Benchmark for Na3AlS3 (P21/c)

Volume
- calculated, r²SCAN: 22.04 Å³/atom
- experiment: 22.22 Å³/atom (diffraction)